First-principles data

Calculations on RuCoSn2 (P21) (-0.5% biaxial strain in the (010) plane) with DFT-PBE yield a V/N of 16.9 A^3/atom.
With DFT-PBE, we obtain for Sc₂InGaN₄ (P3m1) (P3m1 order with 30% unlike pairs) a V/N of 14.3 A^3/atom.
With DFT-PBE, we obtain for tetragonal CsPb₂Br₅ a V/N of 37.2 A^3/atom.
With DFT-PBE, we obtain for Sc₂GeSiO₇ (Cm) a V/N of 12.3 A^3/atom.
With MACE-MPA-0 (machine-learned potential), we obtain for TiSiC2 (P3m1) (-1% biaxial strain in the (0001) plane) a V/N of 11.7 A^3/atom.
With DFT-PBE, we obtain for Ir (Fd3̄m) a V/N of 15.6 A^3/atom. As measured, Ir (Fm-3m) has a volume of 14.15 Å³/atom (diffraction).
With DFT-PBEsol, we obtain for ordered In₀.₈Ga₀.₂As (R3m) (at 2 GPa) a V/N of 26.3 A^3/atom.
With r2SCAN+D3(BJ), we obtain for WMoS₂Se₂ (Pm) (+2% biaxial strain in the (001) plane) a V/N of 19.9 A^3/atom.
With DFT-PBE, we obtain for In4Ga2N3As3 (Cm) a V/N of 20.3 A^3/atom.
With SevenNet-l3i5 (machine-learned potential), we obtain for KTaO3 (Pm-3m) (+2% biaxial strain in the (001) plane) a V/N of 13.5 A^3/atom. In the lab, unstrained KTaO3 (Pm-3m) shows a volume of 12.69 Å³/atom (298 K, diffraction).
Calculations on Fe₃Si (Pm3̄m) with vdW-DF-C09 yield a V/N of 11.1 A^3/atom. In the lab, Fe3Si (Fm-3m) shows a volume of 11.24 Å³/atom (diffraction).
Calculations on GaAl₂AsSb₂ (P3m1) with PET-MAD-S 1.6 (machine-learned potential) yield a V/N of 27.1 A^3/atom.
Calculations on Cd₄Se₂STe (Pmm2) (+1.5% uniaxial strain along [100]) with PET-OMAD-S (machine-learned potential) yield a V/N of 28.7 A^3/atom.
Calculations on cubic perovskite CsPbBr₃ (-1.2% uniaxial strain along [110]) with DFT-PBEsol yield a V/N of 40.4 A^3/atom. Measurements on unstrained CsPbBr3 (Pm-3m) find a volume of 40.45 Å³/atom (diffraction).
Calculations on AlN (P63/mmc) with rev-vdW-DF2 yield a V/N of 15.5 A^3/atom. When AlN (P63mc) is measured, the volume is 10.43 Å³/atom (diffraction).
Calculations on CdSnF₆ (R3̄) (+1.5% biaxial strain in the (0001) plane) with DFT-PBE yield a V/N of 17.3 A^3/atom. When unstrained CdSnF6 (R-3) is measured, the volume is 15.06 Å³/atom (diffraction).